DFT results

formula & symmetry & functional & atomic volume [Å³/atom] & experiment \\
\hline
intermetallic LiTiCu2 & P4/nmm, No. 129 & r²SCAN & 14 & - \\
silver(I) iodide & P63/mmc, No. 194 & r²SCAN+D4 & 35 & AgI (P6mm): volume = 34.45 Å³/atom (diffraction) \\
Ba4KSb3O & I4/mcm, No. 140 & PBE & 37 & - \\
RhNa2TeO6 & R3, No. 146 & r²SCAN & 13 & - \\
Ca2PdGe3 (calcium palladium germanide) & P6/mmm, No. 191 & PBE & 22 & volume = 21.82 Å³/atom (diffraction) \\
Sr2ScRuO6 & C2/m & r²SCAN & 13 & - \\
intermetallic YPtGa2 & Cmcm, No. 63 & r²SCAN & 18 & - \\
Rh2Ge (rhodium germanide) & Pnma, No. 62 & r²SCAN & 14 & volume = 13.73 Å³/atom (diffraction) \\
LaPd3Al2 & P6/mmm & r²SCAN & 18 & - \\
Cs5K4As3 (cesium potassium arsenide) & P-3m1, No. 164 & r²SCAN+rVV10 & 37 & - \\
AgPbCl3 (silver lead chloride) & R3c, No. 161 & r²SCAN+rVV10 & 27 & - \\
W4B2C3 & R-3m, No. 166 & r²SCAN & 10 & - \\
Cs4NaInTe4 (cesium sodium indium telluride) & I222, No. 23 & PBE & 49 & - \\
NiThAsN & P4/nmm, No. 129 & r²SCAN & 17 & - \\
FeV2O4 (iron vanadium oxide) & I41/amd, No. 141 & r²SCAN & 11 & FeV2O4 (Fd-3m): volume = 10.79 Å³/atom (diffraction) \\
CsKFe2S4 (cesium potassium iron sulfide) & P-1, No. 2 & r²SCAN & 27 & - \\
NiFeSnS4 (nickel iron tin sulfide) & P2/m, No. 10 & r²SCAN & 18 & - \\
barium manganate(VI) & I41/a, No. 88 & r²SCAN+U & 16 & BaMnO4 (Pnma): volume = 15.10 Å³/atom (diffraction) \\
cubic lead lutetium tantalate & - & r²SCAN & 14 & - \\
CsK2Cu2Cl7 (cesium potassium copper chloride) & Ccce, No. 68 & r²SCAN+rVV10 & 26 & - \\
YPdSn & Pnma & r²SCAN & 22 & - \\
double perovskite NbLuBa2O6 & - & HSE06 & 15 & - \\
RhSbSe & Pca21 & r²SCAN+D4 & 20 & - \\
Rb2HgMnCl6 (rubidium mercury manganese chloride) & Fm-3m, No. 225 & r²SCAN & 27 & - \\
CdCsBS3 & Aem2, No. 39 & r²SCAN & 28 & - \\
LiEuHfF7 & Cmcm & r²SCAN & 13 & - \\
platinum(VI) fluoride & R-3, No. 148 & r²SCAN & 14 & - \\
K2SiP2 & Ibam & HSEsol & 26 & - \\
LiBe2BO3F2 & P321, No. 150 & r²SCAN & 11 & - \\
K2CoMnS4 & I-4 & r²SCAN & 24 & - \\
silver indium diselenide & R-3m, No. 166 & HSE06 & 23 & AgInSe2 (I-42d): volume = 27.27 Å³/atom (diffraction) \\
AgTcO5P & Pna21, No. 33 & r²SCAN & 13 & - \\